| Compound | Symmetry | System | Functional | Result | experiment |
|---|---|---|---|---|---|
| Ga1 H1 Ta1 Ti2(001) slab | P4/mmm | - | r²SCAN | surface formation energy 2.1 J/m^2 | - |
| CoOCl | Pmmn | - | r2SCAN+U+rVV10 | V/N 16 Å³/atom | - |
| Li1 Na2 Nb2 O6 Ta1 | P6$_{3}$/mmc | - | r²SCAN | density 6.85 g/cm3; energy above the lowest-energy combination of other phases 8 meV atom⁻¹; E$_{coh}$ 5.97 eV atom⁻¹ | - |
| Sb2 Sr1 Zn2 | Pnma | temperature: 300, bands: hse06, carriers: holes, doping: 19 | AMSET without the carriers' screening of phonons (r2SCAN's bands fitted to HSE06's, with spin-orbit coupling) | μ$_{p}$ at 300 K from AMSET 80 cm²/Vs; hole mobility μ$_{h}$ at 300 K along the second-highest-mobility axis (AMSET) 61 cm²/Vs; fraction of hole scattering due to polar phonons in the pure crystal at 300 K 94 %; 1/τ$_{POP}$ (holes, pure crystal, 300 K) 48.3 per ps; μ$_{h}$ (p = 10¹⁹ cm⁻³, 300 K, AMSET) 58 cm²/Vs; AMSET-predicted p-type electrical conductivity at a carrier density of 10¹⁹ cm⁻³ and T = 300 K 92 S/cm | Sb2 Sr1 Zn2 (P-3m1): hole mobility = 95 cm²/(V s) (polycrystal, 1.5e+19 carriers per cm³, 300 K, Hall mobility, van der Pauw Hall effect) |
| Lu3Pd8Sb4 | Fm-3m | - | r²SCAN | v$_{F}$ 3.00 10⁵ m/s | - |
| P2 Sn1 Zn1 | Pmc2$_{1}$ | - | r2SCAN+rVV10 | shear elastic modulus 43 GPa; modulus of elasticity 109 GPa | - |
| B8 Co1 Cr1 | P2/m | - | r²SCAN | formation energy -0.2 eV atom⁻¹ | - |
| S1 Sc1 Se1 Te2 Y1 | P1 | temperature: 300 | r²SCAN | lattice contribution to the c-axis thermal conductivity at 300 K from Boltzmann transport theory at the r2SCAN level 1.15 W m-1 K-1 | - |